[HSE06@PBE] δ-GaSe in P63mc: calculated minimum direct band gap = 1.514 eV [experimental value: GaSe (P63mc): band gap 3.5 eV (film, 1 layer, 77 K, scanning tunnelling spectroscopy)]